DFT results

Within r²SCAN+rVV10, BaCuSeF in P4/nmm is found to have a cell volume per atom of 20 Å3/atom.
orthorhombic CsAgCl₂ was studied in HSE06+D3, where its calculated band gap equals 3.8 eV. Measurements on it find an optical gap of 4.38 eV (powder, indirect, microcrystals grown with NaCl additive (Na/Ag = 0.5), Tauc plot).
NaLuSi in F-43m was studied in Slack's formula on r²SCAN's elastic constants, where its Slack-model lattice thermal conductivity κL at 300 K equals 11.6 W/m-K.
BeB₂S₄ in Pc was studied in r²SCAN, of the electrons alone, where its n equals 2.444 and its birefringence δ equals 0.052.
CaSb2S4 in R-3m was studied in r²SCAN, where its high-frequency dielectric constant equals 9.23, its lowest optical phonon frequency at Γ equals 32 cm^-1, its maximum zone-center phonon frequency with LO-TO splitting equals 326 cm^-1 and its mean polar phonon frequency equals 66 cm^-1.
K4PtTe2 in R-3m was studied in r²SCAN+rVV10, where its lowest optical phonon frequency at Γ equals 32 cm^-1 and its maximum zone-center phonon frequency with LO-TO splitting equals 194 cm^-1.
Within r²SCAN, magnesium tungstate (MgWO₄) in C2/m is found to have a ρ of 5.94 g cm⁻³ and a cohesive energy of 6.12 eV/atom. In the lab, MgWO4 (monoclinic, P2/c) shows a density of 6.8 g/cm³.
Within r²SCAN, Mg2SeS in P-4m2 is found to have a low-frequency dielectric constant of 6.
CaSiB₅ in P4mm was studied in r²SCAN, where its E_form equals -0.2 eV/atom.
Within HSE06, KNaNb2O6 in R3m is found to have a calculated band gap of 3.7 eV.
SrCuGa in P63/mmc was studied in r²SCAN, where its E_form equals -0.3 eV/atom.
ordered BaHf₀.₅Zr₀.₅O₃ in Fm3̄m was studied in r²SCAN, where its net magnetic moment μ equals 0.0 μ_B/atom.
Within HSE06, Cs₂PbI₂F₂ in I4/mmm is found to have a calculated band gap of 3.8 eV.
A H interstitial defect in KBaAs in F4̄3m was studied in r²SCAN+rVV10, where its binding energy (BE) of one additional H atom equals -0.71 eV, its excess volume of the cell with one added H atom over the pristine cell equals 2.1 Å³ and its change in total magnetic moment of the cell on adding one H atom equals 0.61 μB.
Within r²SCAN, PrRu₂B₂ in Fddd (remark: 4f moments left out) is found to have a net magnetic moment μ of 0.0 μ_B/atom.
Within r²SCAN, CaAgP in P6̄2m is found to have a cell volume per atom of 20 Å3/atom. Experimentally, CaAgP (P-62m) has a volume of 19.93 Å³/atom (diffraction).
Within DD-r²SCANH with spin-orbit coupling, RbSn₂Cl₅ in I4/mcm is found to have a calculated band gap of 4.7 eV.
Within r²SCAN, La₃Ir₄Ga₄ in I4̄3m is found to have a net magnetic moment μ of 0.0 μ_B/atom.
Within r²SCAN with independent particles and HSE06's gap, Ba₇Be₂O₆Te₃ in R3̄m is found to have a high-frequency dielectric constant ε∞ in the independent-particle approximation of 4.24, a Vd of 12.9, a spread in the absorption edge across light polarizations of 0.01 eV and an absorption coefficient at 589 nm of 0.00 per μm.
Within r²SCAN, AuCu3-type LuPt₃ is found to have a hyperbolic window width ΔE of 0.00 eV, a chroma C* of 10, a CIELAB L* of 79, a colour coordinate a* of -4, a b* value of -9 and a lowest plasma energy ħω_p over all polarisations of 5.02 eV.
Na₂Be₄O₅ in Cm was studied in r²SCAN (remark: without LO-TO splitting), where its highest phonon wavenumber at q = 0 (without LO–TO splitting) equals 1070 cm^-1.
Within r²SCAN+rVV10, for the best-conducting or the mean polarisation, HgScO₂ in R3̄m is found to have a ħω at interband Im ε = 1 (best-conducting or mean polarization) of 2.31 eV and a lowest plasmon energy for the most conductive or the average polarisation of 1.38 eV.
lithium tungstate (Li₂WO₄) in I4̄ was studied in r²SCAN, where its ρ equals 4.64 g cm⁻³, its energy relative to the most stable decomposition products equals 57 meV/atom and its cohesive energy equals 5.58 eV/atom.
Within r²SCAN, BaPb₃S₄ in R3̄m is found to have a high-frequency dielectric constant of 9.21, a lowest optical phonon frequency at Γ of 25 cm^-1, a maximum zone-center phonon frequency with LO-TO splitting of 258 cm^-1 and a mean polar phonon frequency of 27 cm^-1.